Computed values

SnTi2Sr3O9 (P-3m1), Ti-site Zr, 1 out of 4; PBEsol; theoretical largest energy gap near the Fermi level 2.599 eV; theoretical E_gap (HOMO-LUMO) 2.599 eV
RbK5P2 (P3m1); HSE06; theoretical largest energy gap near the Fermi level 0.783 eV; theoretical E_gap (HOMO-LUMO) 0.783 eV
Li2O (Fm-3m); SCAN; theoretical largest energy gap near the Fermi level 5.672 eV; theoretical E_gap (HOMO-LUMO) 5.672 eV [experiment: optical gap = 6.6 eV (optical absorption)]
HgNa2Se2 (I4/mmm), neutral Hg-on-Se antisite, supercell of 25 atoms; GW (G0W0@r2SCAN); theoretical largest energy gap near the Fermi level 1.970 eV; theoretical E_gap (HOMO-LUMO) 1.970 eV
Rb2SiH5F (I4mm), neutral Rb vacancy, 36-atom cell; MS2; theoretical largest energy gap near the Fermi level 3.618 eV; theoretical E_gap (HOMO-LUMO) 0.000 eV
Bi2NiF8, two-dimensional crystal; HSE06; theoretical largest energy gap near the Fermi level 5.234 eV; theoretical E_gap (HOMO-LUMO) 5.234 eV; largest local spin magnetic moment μ_spin 1.797 μB
Al2FeLaO6 (R3), O-site F (site 1 of 2), doped with 16.7% fluorine; HSE06 (remark: not the ground state; doubtful); theoretical largest energy gap near the Fermi level 3.578 eV
CuBC4N4 (P-43m); B1WC; theoretical largest energy gap near the Fermi level 4.767 eV; theoretical E_gap (HOMO-LUMO) 4.767 eV
Al2PSb (Cm), Al-site Sn (site 6 of 6), 1 out of 18; HSE06; theoretical largest energy gap near the Fermi level 1.232 eV; theoretical E_gap (HOMO-LUMO) 0.000 eV
Ni5Nb3Sb5 (C2), Nb-site Ti (site 1 of 2), 1 out of 6; HSE06; theoretical largest energy gap near the Fermi level 0.615 eV; theoretical E_gap (HOMO-LUMO) 0.000 eV
KF (Pm-3m), F-site Cl, 1 out of 16; DD-r2SCANH; theoretical largest energy gap near the Fermi level 10.88 eV; theoretical E_gap (HOMO-LUMO) 10.88 eV [experiment: undoped KF (Fm-3m): band gap = 10.8 eV]
Al3Ga4ScN8 (Cm); M06-SX; theoretical largest energy gap near the Fermi level 4.436 eV; theoretical E_gap (HOMO-LUMO) 4.436 eV
Re3Cl8F (Cm), far pair; HSE06; theoretical largest energy gap near the Fermi level 1.511 eV; theoretical E_gap (HOMO-LUMO) 1.511 eV
ZnN6 (C2), Zn-site Mo, doped with 12.5% molybdenum; DD-r2SCANH; theoretical largest energy gap near the Fermi level 3.923 eV; theoretical E_gap (HOMO-LUMO) 3.923 eV; total spin magnetic moment of the cell 2 μB
Zn4CdS2Te3 (Cm), neutral vacant Zn site (site 1 of 4), supercell of 30 atoms; r2SCAN+D3(BJ); theoretical largest energy gap near the Fermi level 1.331 eV; theoretical E_gap (HOMO-LUMO) 0.000 eV
2H-AlCuO2, Al-site Se, 1 out of 8; MVS (remark: doubtful); theoretical largest energy gap near the Fermi level 0.828 eV
Zn2Cd2Se3Te (C2), Te-site Bi, 1 out of 4; DD-r2SCANH (remark: doubtful); theoretical largest energy gap near the Fermi level 0.657 eV; total spin magnetic moment of the cell 1 μB
H2MnPCO6 (C2/m), Mn-site Pt, 1 out of 4; HSE03; theoretical largest energy gap near the Fermi level 2.848 eV; theoretical E_gap (HOMO-LUMO) 2.848 eV; total spin magnetic moment of the cell 17 μB; largest local spin magnetic moment μ_spin 4.501 μB
VB2F8 (C2/m), O substituting for F (site 3 of 3), 3.12% O; HSE06+D3(BJ) (remark: doubtful); theoretical largest energy gap near the Fermi level 2.542 eV
Au2NaK3Sb2 (Pm); MVS; theoretical largest energy gap near the Fermi level 1.153 eV; theoretical E_gap (HOMO-LUMO) 1.153 eV
stannite Cu2ZnGeS4 (I-42m), W substituting for Ge, 1 in 4; HSE06; theoretical largest energy gap near the Fermi level 0.960 eV; theoretical E_gap (HOMO-LUMO) 0.960 eV; total spin magnetic moment of the cell 2 μB [experiment: undoped Cu2ZnGeS4 (stannite, I-42m): band gap = 2.25 eV (300 K, direct)]
FrTe (Pbam), Te-site Se, 1 out of 16; HSE06; theoretical largest energy gap near the Fermi level 1.838 eV; theoretical E_gap (HOMO-LUMO) 1.838 eV
In5NP2As2 (Cm), neutral In self-interstitial, supercell of 30 atoms; r2SCAN+D3(BJ)-ATM; theoretical largest energy gap near the Fermi level 0.278 eV; theoretical E_gap (HOMO-LUMO) 0.000 eV
CdBeGe2P4 (I-4), Cd-site Hg, 1 out of 5; PBEsol; theoretical largest energy gap near the Fermi level 0.864 eV; theoretical E_gap (HOMO-LUMO) 0.864 eV
La2SeF2Cl2 (R-3m), neutral vacant La site, supercell of 28 atoms; r2SCAN+D3(BJ)-ATM (remark: doubtful: the cell, or its vacuum, may be too small for this result); theoretical largest energy gap near the Fermi level 1.668 eV; theoretical E_gap (HOMO-LUMO) 0.460 eV
Zn4Cd2S3Se3 (P3m1), neutral vacant Zn site (site 4 of 4), supercell of 48 atoms; HSE06 (remark: doubtful: the moment doesn't fit the electron count, so bands are partly filled on this k-mesh); theoretical largest energy gap near the Fermi level 1.664 eV; theoretical E_gap (HOMO-LUMO) 0.000 eV; total spin magnetic moment of the cell 1 μB; largest local spin magnetic moment μ_spin 0.130 μB
CuNO3 (R-3c), Cu-site Ag, 1 out of 8; LC-ωPBE; theoretical largest energy gap near the Fermi level 6.553 eV; theoretical E_gap (HOMO-LUMO) 6.553 eV
Li2HfF6 (P-31m), neutral H interstitial, 27-atom cell; DD-PBE0 (remark: doubtful: the cell's symmetry or starting geometry may have kept it from a lower structure); theoretical largest energy gap near the Fermi level 8.128 eV; theoretical E_gap (HOMO-LUMO) 3.871 eV; largest local spin magnetic moment μ_spin 0.297 μB
Hf2GeSiO8 (Cmm2); DD-r2SCANH; theoretical largest energy gap near the Fermi level 5.707 eV; theoretical E_gap (HOMO-LUMO) 5.707 eV
Al6C3N2 (R-3m); HSEsol; theoretical largest energy gap near the Fermi level 0.359 eV; theoretical E_gap (HOMO-LUMO) 0.359 eV
Hf2Se3Te (Pm), neutral vacant Te site, supercell of 24 atoms; HSE06+D3(BJ); theoretical largest energy gap near the Fermi level 1.282 eV; theoretical E_gap (HOMO-LUMO) 0.000 eV
AlCuTe2 (I-42d), Cu-site Re, 1 out of 10; HSE12s (remark: doubtful); theoretical largest energy gap near the Fermi level 0.642 eV; theoretical E_gap (HOMO-LUMO) 0.642 eV [experiment: undoped AlCuTe2 (I-42d): band gap = 2.06 eV]